TiSnO4 (space group P-421m) (2 + 2 superlattice) was studied in DFT (LDA), where its average volume per atom equals 10.9 Å^3/atom.
Within DFT (LDA), Ti₂NbVCr₂N₆ (space group P3m1) (SL with (m, n) = (1, 1)) is found to have an average volume per atom of 8.9 Å^3/atom.
layered hexagonal aluminum nitride was studied in DFT-PBEsol, where its average volume per atom equals 9.8 Å^3/atom. Experiment gives AlN (P63mc) a volume of 10.43 Å³/atom (diffraction).
Within DFT-PBEsol, Sr₂ZrTiO₆ (space group P4/mmm) (SL with (m, n) = (2, 2)) is found to have an average volume per atom of 13.0 Å^3/atom.
Ti₂TaNbRu₄ (space group P4/mmm) (SL with (m, n) = (2, 2)) was studied in MACE-MPA-0 (machine-learned potential), where its average volume per atom equals 15.2 Å^3/atom.
cubic Ag2O (space group Pn-3m) was studied in DFT-PBEsol, where its average volume per atom equals 17.3 Å^3/atom. As measured, it has a volume of 17.98 Å³/atom (diffraction).
Within DFT (LDA), FeCoSb2PS (space group Pm) (1 + 1 superlattice) is found to have an average volume per atom of 16.0 Å^3/atom.
Cs2SnGeI4Br2 (space group Pmmm) (2 + 2 superlattice) was studied in DFT-PBEsol, where its average volume per atom equals 40.0 Å^3/atom.
Within PBE+D3(BJ), ZrSnSe₂S₂ (space group Pm) (SL with (m, n) = (1, 1)) is found to have an average volume per atom of 24.1 Å^3/atom.
PdPtSi₂ (space group Pmn2₁) (SL with (m, n) = (2, 2)) was studied in MACE-MPA-0 (machine-learned potential), where its average volume per atom equals 15.0 Å^3/atom.
rutile tin dioxide (space group P4₂/mnm) was studied in PET-OMat-S (machine-learned potential), where its average volume per atom equals 12.6 Å^3/atom. In experiments on it, the volume is 11.91 Å³/atom (diffraction).
Cd2SeSO8 (space group Amm2) (1 + 1 superlattice) was studied in MACE-MPA-0 (machine-learned potential), where its average volume per atom equals 14.6 Å^3/atom.
Na₂Zn₃Te₄ (space group P-43m) was studied in PET-OMAD-S (machine-learned potential), where its average volume per atom equals 29.6 Å^3/atom.
Within WC, ZrTiSi₂N₄O₂ (space group P1) (SL with (m, n) = (1, 1)) is found to have an average volume per atom of 14.4 Å^3/atom.
rock-salt AlP (space group Fm-3m) was studied in DFT-PBE, where its average volume per atom equals 16.3 Å^3/atom.
Hf₂CoP (space group P2₁/m) was studied in MACE-MPA-0 (machine-learned potential), where its average volume per atom equals 16.0 Å^3/atom.
Within DFT-PBE, PdNiGe2 (space group Pmc21) is found to have an average volume per atom of 15.2 Å^3/atom.
Al₄SbAsBi₂ (space group P-4m2) (SL with (m, n) = (1, 1)) was studied in MACE-MPA-0 (machine-learned potential), where its average volume per atom equals 29.7 Å^3/atom.
Within PET-OMat-S+D3(BJ) (machine-learned potential), CdZn3SeSTe2 (space group P3m1) (2 + 2 superlattice) is found to have an average volume per atom of 26.0 Å^3/atom.
Within DFT-PBE, TaNbAsP (space group Pmn2₁) (SL with (m, n) = (2, 2)) is found to have an average volume per atom of 16.8 Å^3/atom.
Within DFT-PBE, B1 hafnium nitride is found to have an average volume per atom of 11.8 Å^3/atom. Measurements on HfN (Fm-3m) find a volume of 11.53 Å³/atom (diffraction).
L10 AgPd (SL with (m, n) = (1, 1)) was studied in PET-OMat-S (machine-learned potential), where its average volume per atom equals 16.5 Å^3/atom.
Within DFT-PBE, ScVAlAs (space group Pm) is found to have an average volume per atom of 16.9 Å^3/atom.
SiS2-type beryllium chloride was studied in r²SCAN+rVV10, where its average volume per atom equals 21.6 Å^3/atom. As measured, it has a volume of 22.58 Å³/atom (diffraction).